Calculated properties

[HISS] (1 1 0)-oriented monoclinic Rb₃BAs₂ surface (#15), film thickness 6.5 Å: calculated direct band gap = 1.799 eV
[SCAN+rVV10] orthorhombic InGaS₂Se (#36), isolated sheet, 2-layer: calculated direct band gap = 2.284 eV
[HSE06] (11-20)-oriented trigonal Ba₂H₃I surface (#164), film thickness 11.1 Å: calculated direct band gap = 3.282 eV
[HSE06] Cs2Pb2STe2 (C2/m), (010) surface, 13.1 Å film: calculated direct band gap = 1.476 eV
[PBEsol] (11-20)-oriented rhombohedral InGa₃BP₅ surface (#160), film thickness 5.7 Å (remark: doubtful: the cells may differ in a second way, such as a distortion that only some of them made, so their differences needn't come from the stated change): calculated direct band gap = 0.309 eV
[HSE06] HgSbTeI (Cm), (010) surface, 10.6 Å film: calculated direct band gap = 1.412 eV
[r2SCAN+D3(BJ)-ATM] (0 0 1)-oriented tetragonal K₂UO₄ surface (#139), film thickness 6.6 Å: calculated direct band gap = 2.296 eV
[rev-vdW-DF2] (11-20)-oriented rhombohedral LiAuH₂ surface (#166), film thickness 14.1 Å (remark: doubtful: the k-points may have missed a band edge, or a crossing of bands): calculated direct band gap = 1.060 eV
[HSEsol] (1 0 0)-oriented tetragonal CdZn₂SeTe₂ surface (#119), film thickness 10.7 Å: calculated direct band gap = 2.002 eV
[LDA] tetragonal SrBe₂N₂ (#140): calculated direct band gap = 1.879 eV
[r2SCAN] tetragonal CsIF (#139): calculated direct band gap = 2.267 eV
[PBEsol] (1 1 0)-oriented monoclinic Sr₂Zr₃O₈ surface (#12), film thickness 11.2 Å: calculated direct band gap = 3.851 eV
[HISS] (1 1 0)-oriented monoclinic SrAsH surface (#11), film thickness 15.8 Å: calculated direct band gap = 1.714 eV
[HISS] SrYCuS3 (P21/m), (010) surface, 3.9 Å film: calculated direct band gap = 3.357 eV
[HISS] (1 0 1)-oriented scheelite SrWO₄ surface, film thickness 9.8 Å: calculated direct band gap = 6.842 eV
[HSEsol] (0 1 0)-oriented monoclinic Rb₂ZrCl₄Br₂ surface (#12), film thickness 10.9 Å: calculated direct band gap = 4.486 eV [experiment: bulk Rb2ZrCl4Br2 (alloy, Fm-3m): optical gap 3.78 eV (optical band gap)]
[PBEsol+D3(BJ)] (1 0 0)-oriented orthorhombic MgZn₂S₂Te surface (#44), film thickness 10.0 Å: calculated direct band gap = 1.631 eV
[HISS] MgZnTe2 (Pna21): calculated direct band gap = 3.132 eV
[PBEsol] tetragonal BeCu₂Br₄ (#121): calculated direct band gap = 1.859 eV
[HSE06] orthorhombic AgInHfS₃ (#63): calculated direct band gap = 1.339 eV
[HSE06] InAl₂NAs₂, (11-20)-oriented slab, slab thickness of about 8 Å, surface indexed in the ordered cell: calculated direct band gap = 1.657 eV
[GW (G0W0@r2SCAN)] SnS (P212121): calculated direct band gap = 1.987 eV [experiment: SnS (orthorhombic puckered-layer (Pmcn), Pnma): smallest direct gap 1.28 eV (300 K, polarized reflection/transmission)]
[HSE12s] (11-20)-oriented hexagonal K₄MgCdSn₂ surface (#187), film thickness 7.8 Å (remark: doubtful: the gap is so narrow that the bands may be crossed or inverted): calculated direct band gap = 0.069 eV
[HSE06] (1 0 0)-oriented tetragonal V₂MoO₆ surface (#136), film thickness 4.7 Å: calculated direct band gap = 0.826 eV
[PBEsol] (10-10)-oriented trigonal NaIrS₂ surface (#164), film thickness 12.6 Å: calculated direct band gap = 0.318 eV
[HSE06] (11-20)-oriented rhombohedral CaLaAsSe surface (#160), film thickness 8.6 Å: calculated direct band gap = 1.717 eV
[PBEsol] (1 0 0)-oriented monoclinic Ca₃Ag₂F₈ surface (#10), film thickness 13.3 Å: calculated direct band gap = 2.039 eV
[optB86b-vdW] (1 0 1)-oriented cristobalite-type GeO₂ surface (#92), film thickness 12.3 Å: calculated direct band gap = 3.314 eV [experiment: bulk GeO2 (rutile, P42/mnm): band gap 4.6 eV (single crystal, spectroscopic ellipsometry)]
[HSE12s+SOC] (1 0 0)-oriented tetragonal Sr₅Se₄Te surface (#87), film thickness 14.9 Å: calculated direct band gap = 2.859 eV
[HISS] monoclinic Ga₂Al₂NP₃ (#8): calculated direct band gap = 1.663 eV
[HSE06] ScIn2GaN4 (Cm): calculated direct band gap = 2.639 eV
[WC] orthorhombic BeZnS₂ (#33): calculated direct band gap = 3.316 eV